Simulation summary

Task: estimate the SevenNet-0 (machine-learned potential) result for PdNiGeSi (#31) (remark: doubtful: it relaxed to a cell whose proportions differ from the given one's by over 8%).
Answer: polycrystalline shear modulus in the Voigt-Reuss-Hill approximation 29.43 GPa and E_VRH 82.50 GPa

Task: estimate the GGA-PBEsol result for a (110)-oriented surface of MoC (molybdenum monocarbide) (#216) (6.6 Å thin film).
Answer: DOS within ~0.2 eV of E_F 0.602 states/eV per atom

Task: estimate the PBE+D3(BJ) result for Sb2SeSI2 (#26).
Answer: heat of formation -0.51 eV atom⁻¹

Task: estimate the GGA-PBEsol result for a (010)-oriented surface of Ge3Si6C (#8) (7.5 Å thin film).
Answer: ionisation energy 4.75 eV

Q: What does GGA-PBE give for a (100)-oriented surface of Ag2S (silver(I) sulfide) (#63) (4.6 Å thin film)?
A: The average distance from each atom to its closest neighbor is 2.381 Å, the slab thickness d between the centres of the outermost atoms is 3.648 Å and the minimum nearest-neighbour distance is 2.369 Å.

Q: What does GGA-PBE give for a (100)-oriented surface of VWMoSi6 (#42) (9.1 Å thin film)?
A: The average distance from each atom to its closest neighbor is 2.539 Å, the slab thickness d between the centres of the outermost atoms is 6.868 Å and the minimum nearest-neighbour distance is 2.498 Å.

Task: estimate the r²SCAN result for the (11-20) surface of alpha-MoB2 (P6/mmm) (10.6 Å film).
Answer: average distance from each atom to its closest neighbor 1.944 Å, slab thickness d between the centres of the outermost atoms 9.201 Å and minimum nearest-neighbour distance 1.686 Å

Q: What does PBE0 give for a neutral Si vacancy in MgSiO3 (R3c) (40-atom cell)?
A: The computed largest energy gap near the Fermi level is 5.696 eV, the total magnetization of the cell is 4 μ_B and the largest local magnetic moment (spin contribution) is 0.546 μ_B.
When undoped MgSiO3 (enstatite, Pbca) is measured, the band gap is 8.8 eV (300 K, normal-incidence specular reflectance).

Task: estimate the r²SCAN result for a (010)-oriented surface of IrNiSi2 (#26) (6.0 Å thin film).
Answer: DOS within ~0.2 eV of E_F 0.556 states/eV per atom

Task: estimate the r²SCAN+D3(BJ) result for rock-salt sodium fluoride (#225).
Answer: mean atomic volume 12.0 Å^3/atom
As measured, NaF (Fm-3m) has a volume of 12.44 Å³/atom (303 K, diffraction).

Task: estimate the GGA-PBEsol result for a neutral H interstitial in PbGeC2 (P-4m2) (32-atom cell) (remark: doubtful: the moment doesn't fit the electron count, so bands are partly filled on this k-mesh).
Answer: total magnetization of the cell 0.892 μ_B and largest local magnetic moment (spin contribution) 0.065 μ_B

Task: estimate the HSE06@PBE result for the (010) surface of GaAl2P2As (Imm2) (5.9 Å film).
Answer: ionisation energy 5.89 eV

Task: estimate the LAK result for TaRuN (#129).
Answer: DOS within ~0.4 eV of E_F 0.509 states/eV per atom

Q: What does TPSS give for the neutral N self-interstitial (N_i) in Hf2Ti3CN4 (#160) (40 atoms per supercell)?
A: The DOS within ~0.4 eV of E_F is 0.332 states/eV per atom.

Q: What does GGA-PBE give for rutile vanadium(IV) oxide (#136)?
A: The DOS within ~0.2 eV of E_F is 0.513 states/eV per atom, the DOS spin polarization near E_F is 96.61 % and the largest local magnetic moment (spin contribution) is 1.051 μ_B.

Q: What does PW91 give for a (010)-oriented surface of RuPdGe2 (#31) (5.8 Å thin film) (remark: doubtful: it includes the strain energy of another functional's geometry)?
A: The surface energy per unit area is 1.78 J m⁻².